Benchmark for Fe3O4 (Fd-3m)

Formation energy
- expt.: -267.9 kcal/mol, or -1.66 eV/atom (formation enthalpy, α, 298 K)
- calculated, DFT (PBEsol): -1.208 eV/atom

Lattice constant a
- expt.: 8.394 Å (spinel)
- calculated, DFT (PBEsol): 8.046 Å

Density
- expt.: 5.2 g/cm³ (inverse spinel)
- expt.: 5180 kg/m³, or 5.18 g/cm³ (cubic, 293 K)
- calculated, DFT (PBEsol): 5.904 g/cm³

Net moment
- expt.: 0.586 μB (saturation moment per atom, inverse spinel, low temperature)
- expt.: 0.581 μB (saturation moment per atom, inverse spinel, extrapolated to 0 K from magnetization above 120 K)
- calculated, DFT-LDA: 0.857 μB/atom

Volume
- expt.: 10.58 Å³/atom (293 K, diffraction)
- expt.: 10.58 Å³/atom (diffraction)
- expt.: 10.56 Å³/atom (diffraction)
- calculated, DFT (PBEsol): 9.302 Å³/atom
- calculated, CHGNet 0.3.0 (machine-learned potential): 11.42 Å³/atom